First-principles data

According to DFT (PBE), AsCa₃Sb (space group Pmm2) (-1% biaxial strain parallel to (001)) has a volume of 36.2 Å^3/atom.

According to AM05, Mg₃Na₂P₂S (space group P4/mmm) has a volume of 19.2 Å^3/atom.

According to SevenNet-0 (machine-learned potential), ordered In₀.₅GaAl₀.₅O₃ (space group R3) has a volume of 10.4 Å^3/atom.

At the SCAN level, ordered Ge₀.₅Sn₂.₅N₄ (space group F4̄3m) ([001] axis strained uniaxially by -3%) shows a volume of 12.5 Å^3/atom.

According to MACE-MPA-0 (machine-learned potential), BiMn₂O₇V (space group Cm) (+2% biaxial strain parallel to (001)) has a volume of 13.2 Å^3/atom.

According to DFT (r2SCAN), ordered NbWAs₁.₅P₂.₅ (space group Cm) has a volume of 16.2 Å^3/atom.

According to DFT (PBEsol), MoN₂Ta (space group P3̄m1) has a volume of 10.2 Å^3/atom.

According to DFT (r2SCAN), AlCd₆SnZr₁₀ (space group P3̄1m) has a volume of 21.8 Å^3/atom.

At the SevenNet-0 (machine-learned potential) level, BiNbO₆Pb₂ (space group Amm2) shows a volume of 17.9 Å^3/atom.

According to DFT-LDA, CdPbSn (space group Fmmm) has a volume of 26.0 Å^3/atom.

At the DFT-LDA level, CdO₂Pd (space group P4/mmm) shows a volume of 11.8 Å^3/atom.

According to vdW-DF-cx, elemental ruthenium (Ru) (space group P6₃/mmc) has a volume of 13.5 Å^3/atom.

At the MACE-MPA-0 (machine-learned potential) level, O₄SnTi (space group R3̄m) shows a volume of 10.4 Å^3/atom.

At the PET-OMat-S (machine-learned potential) level, ordered Na₀.₅Li₀.₅S (space group P3m1) (+0.5% biaxial strain parallel to (0001)) shows a volume of 19.9 Å^3/atom.

At the DFT (PBE) level, hexagonal-diamond germanium (space group P6₃/mmc) (+1.2% biaxial strain parallel to (101̄0)) shows a volume of 24.5 Å^3/atom. Experimentally, unstrained Ge (Fd-3m) has a volume of 22.64 Å³/atom (298 K, diffraction).

At the PET-OMat-S (machine-learned potential) level, CoLu₂O₆Ti (space group Fm3̄m) shows a volume of 11.2 Å^3/atom.

According to PBE+D3(BJ), gamma-gallium monoselenide (-2% biaxial strain parallel to (0001)) has a volume of 23.7 Å^3/atom. Measurements on unstrained GaSe (P63/mmc) find a volume of 24.13 Å³/atom (diffraction).

According to WC, LiAgB2Si2 (space group P-3m1) (at 4.5 GPa) has a volume of 12.6 Å^3/atom.

At the DFT (r2SCAN) level, cubic tripotassium bismuthide (space group Fm3̄m) shows a volume of 39.3 Å^3/atom. Experiment gives K3Bi (P63/mmc) a volume of 45.17 Å³/atom (diffraction).

At the DFT (PBE) level, CdSSeSn (space group P4/mmm) shows a volume of 24.2 Å^3/atom.

At the DFT (PBE) level, Zr2NbN3 (space group Cmmm) shows a volume of 11.7 Å^3/atom.

According to DFT (PBE), KAg3Se2 (space group C2/m) (+1.5% biaxial strain in the (010) plane) has a volume of 25.4 Å^3/atom. Measurements on unstrained KAg3Se2 (C2/m) find a volume of 23.98 Å³/atom (diffraction).

At the WC level, tetragonal CaTiO3 (space group I4/mcm) shows a volume of 11.1 Å^3/atom. In experiments on it, the volume is 11.76 Å³/atom (298 K, diffraction).

At the rigid-ion Morse (force field) level, ordered Ge₀.₅Si₀.₅O₂ (space group Ima2) (external pressure of 6 GPa) shows a volume of 15.4 Å^3/atom.